* Sn3GeSe4 in Pm, #6, (001) biaxial strain, ε = -0.5%: rev-vdW-DF2 computed bandgap 0.41 eV
* SnGeSi4N8 in Pm, #6, +2.4% uniaxial deformation along [100], cell otherwise fixed: HSE06@PBE computed bandgap 3.84 eV
* zirconium titanium germanide (ZrTiGe2) in Amm2, #38, -0.75% strain applied along the [100] axis: PBE computed bandgap 0.00 eV
* beta-silicon nitride, input structure in space group P63/m: HSE06@PBE computed bandgap 5.79 eV [experimental value: Si3N4 (amorphous): band gap 5.0 eV (298 K)]
* ZrSnO4 in Cmmm: GW (G₀W₀@PBE) computed bandgap 3.69 eV
* BeSiCO in Pm, #6: HSE06@PBE computed bandgap 1.15 eV
* Ge4SSe3 in Pm, #6, +2% strain applied along the [100] axis: GLLB-SC computed bandgap 1.51 eV [experimental value: GeS0.25Se0.75 (alloy, Pnma): band gap 1.27 eV (nanostructure, diffuse reflectance)]
* hafnium titanate in I-4m2, #119, (110) biaxial strain, ε = +1.5%: HSE06 computed bandgap 3.82 eV [experimental value: HfTiO4 (orthorhombic, Pbcn): optical gap 3.42 eV (nanostructure, nanocrystalline sputtered film, allowed indirect transition, optical transmission)]
* Cd2HgTe3 in I-4m2: HSE06@PBE computed bandgap 0.89 eV
* In2GeHfO7 in Cm, #8, (001) biaxial strain, ε = +3%: PBEsol computed bandgap 2.29 eV
* intermetallic PtNiAl2 in P4/mmm, #123, +3.38% shear, axes [010] and [001]: LDA computed bandgap 0.00 eV
* zinc-blende GaN in F-43m, +2.4% biaxial strain in the (110) plane: PBEsol computed bandgap 1.33 eV [experimental value: unstrained GaN (zincblende, F-43m): band gap 3.3 eV (0 K, direct)]